When antimony at the sulfur position (SbS) (site 2 of 2) in scandium(III) sulfide (Sc2S3) (Fddd) (1 out of 24) is calculated with hybrid DFT (HSE06), the calculated widest gap near the Fermi level is 0.658 eV, the calculated gap between filled and empty levels is 0.658 eV, the net spin moment of the cell is 1 μB and the largest spin moment on one atom is 0.441 μB. Measurements on undoped Sc2S3 (Fddd) find a band gap of 2.78 eV.

We ran hybrid DFT (HSE06) on ordered PbSe0.25Te0.75 (C2/m) and found that its calculated widest gap near the Fermi level is 0.945 eV and its calculated gap between filled and empty levels is 0.945 eV.

We ran HISS on Li2TaBiO6 (R3) and found that its calculated widest gap near the Fermi level is 3.786 eV and its calculated gap between filled and empty levels is 3.786 eV.

We ran CAM-B3LYP on tetragonal WO3 (P4/ncc) and found that its calculated widest gap near the Fermi level is 5.020 eV and its calculated gap between filled and empty levels is 5.020 eV. Experiment gives WO3 (P21/c) a band gap of 2.7 eV.

We ran DFT (LDA) on magnesium indium selenide (MgIn2Se4) (Fd-3m) and found that its calculated widest gap near the Fermi level is 0.535 eV and its calculated gap between filled and empty levels is 0.535 eV.

We ran hybrid DFT (HSE06) on P substituting for N (next to 3 Mg and 3 Mo) in MgZnMo2N4 (P-3m1) (1 in 16) and found that its calculated widest gap near the Fermi level is 1.060 eV and its calculated gap between filled and empty levels is 1.060 eV.

We ran DD-r2SCANH on a neutral Se vacancy (3-fold site) in Cs2SrSn2Se4 (C2/m) (27-atom cell) (remark: doubtful) and found that its calculated widest gap near the Fermi level is 1.008 eV.

When antimony at the phosphorus position (SbP) (site 3 of 4) in In5Ga3P4As4 (R3m) (1 out of 12) is calculated with DFT (r2SCAN), the calculated widest gap near the Fermi level is 0.278 eV and the calculated gap between filled and empty levels is 0.278 eV.

When the neutral vanadium self-interstitial in CsInVCl6 (P312) (27 atoms per supercell) is calculated with r2SCANh (remark: not the ground state), the calculated widest gap near the Fermi level is 0.858 eV, the calculated gap between filled and empty levels is 0.603 eV, the net spin moment of the cell is 8 μB and the largest spin moment on one atom is 2.568 μB.

When MnCl2Br2 (P-1) is calculated with r2SCAN+rVV10, the calculated widest gap near the Fermi level is 0.339 eV and the calculated gap between filled and empty levels is 0.339 eV.

When a substitutional rhenium impurity at the tin site in chalcopyrite zinc tin arsenide (on 1 of 8 sublattice sites) is calculated with hybrid DFT (HSE06), the calculated widest gap near the Fermi level is 0.357 eV, the calculated gap between filled and empty levels is 0.357 eV, the net spin moment of the cell is 1 μB and the largest spin moment on one atom is 0.633 μB. Measurements on undoped ZnSnAs2 (I-42d) find a band gap of 0.59 eV (single crystal).

We ran DFT-PBEsol on zirconium at the silver position (ZrAg) in chalcopyrite silver gallium telluride (1 out of 8) (remark: doubtful: the moment doesn't fit the electron count, so bands are partly filled on this k-mesh) and found that its calculated widest gap near the Fermi level is 0.343 eV and its calculated gap between filled and empty levels is 0.000 eV. Experimentally, undoped AgGaTe2 (chalcopyrite, I-42d) has a band gap of 1.31 eV (300 K, direct).

When gallium at the nickel position (GaNi) in nickel dicyanamide (NiC4N6) (P42/mnm) (1 out of 4) is calculated with N12 (remark: doubtful), the calculated widest gap near the Fermi level is 0.986 eV.

When antimony at the oxygen position (SbO) in disilicon dinitride oxide (Si2N2O) (Cmc21) (dopant: Sb, 8.33%) is calculated with hybrid DFT (HSE06), the calculated widest gap near the Fermi level is 2.898 eV, the calculated gap between filled and empty levels is 1.969 eV, the net spin moment of the cell is 1 μB and the largest spin moment on one atom is 0.304 μB.

When potassium at the barium position (KBa) (site 2 of 2) in Ba3ZrFe2O9 (P-3m1) (1 out of 9) is calculated with r2SCANh (remark: doubtful: the cells may differ in a second way, such as a distortion that only some of them made, so their differences needn't come from the stated change), the calculated widest gap near the Fermi level is 1.200 eV, the calculated gap between filled and empty levels is 1.200 eV and the largest spin moment on one atom is 3.951 μB.

We ran RS-DDH on Mg3Al2GeO8 (Cm) and found that its calculated widest gap near the Fermi level is 6.064 eV and its calculated gap between filled and empty levels is 6.064 eV.